Calculated properties

Cd₂MgSe₃ in P6₃mc, #186 was studied in GW (G0W0 from r2SCAN), where its computed smallest direct gap equals 2.233 eV.
Within hybrid DFT (HSE06), InHg₂KSe₄ in I222, #23 (strained +4.5% in shear between [100] and [010]) is found to have a computed smallest direct gap of 2.382 eV.
Ga5In3N8 in P3m1 was studied in r2SCANh, where its computed smallest direct gap equals 1.333 eV.
Within hybrid DFT (HSE06), TiZnN₂ in I-42d, #122 is found to have a computed smallest direct gap of 3.699 eV.
Nb₂SrO₆ in C2/m, #12 was studied in DFT-PBEsol, where its computed smallest direct gap equals 3.615 eV. Experiment gives Nb2SrO6 (P21/c) a band gap of 4.18 eV (powder, UV-vis diffuse reflectance absorption edge).
Within DFT (LDA), Sr2AlNbO6 in P4/mmm is found to have a computed smallest direct gap of 1.175 eV.
Within DD-RSH-CAM, Be₂LiNaSb₂ in P-3m1, #164 is found to have a computed smallest direct gap of 2.113 eV.
Within DFT (r2SCAN), Rb5NaO2Te in P4/mmm is found to have a computed smallest direct gap of 0.828 eV.
Within DFT-PBEsol, BiTlMgCl₆ in P312, #149 (biaxial ε_∥ = +2.4%, (11-20) plane) is found to have a computed smallest direct gap of 3.507 eV.
Ga₂S₂Te in Cc, #9 was studied in B1WC, where its computed smallest direct gap equals 2.677 eV.
Within AK13, SiC in Imm2, #44 (at 2 gigapascals) is found to have a computed smallest direct gap of 2.520 eV. In experiments on SiC (3C, F-43m) at ambient pressure, the smallest direct gap is 6.0 eV (298 K).
TiZnF₆ in Fm-3m, #225 was studied in MS1, where its computed smallest direct gap equals 4.756 eV.
fluorite CeO₂ (biaxial ε_∥ = +1%, (001) plane) was studied in DD-r2SCANH, where its computed smallest direct gap equals 3.317 eV. In experiments on unstrained CeO2 (cubic fluorite, Fm-3m), the smallest direct gap is 3.27 eV (powder, UV-vis absorption).
Within GW (G0W0 from HSE06), AgGaGeSe4 in I-4 (-1.2% uniaxial strain along [100]) is found to have a computed smallest direct gap of 2.519 eV. In experiments on unstrained Ag0.5Ga0.5Ge0.5Se2 (alloy, I-42d), the band gap is 1.85 eV (optical absorption).
Mn₂Mg₂S₃Te in Pm, #6 was studied in hybrid DFT (HSE06), where its computed smallest direct gap equals 2.177 eV and its maximum spin magnetic moment on a single atom equals 4.423 μB.
SnPbSSe in R3m, #160 was studied in B1WC, where its computed smallest direct gap equals 0.362 eV.